How well do first-principles methods describe CuC2H3PO3·H2O (P21/c)?

### Volume
| source | value | notes |
|---|---|---|
| r2SCAN+U+rVV10 | 10.04 Å³/atom | calculated |
| r2SCAN+rVV10 | 10.04 Å³/atom | calculated |
| measured | 10.53 Å³/atom | 296 K, diffraction |
| measured | 10.57 Å³/atom | 293 K, diffraction |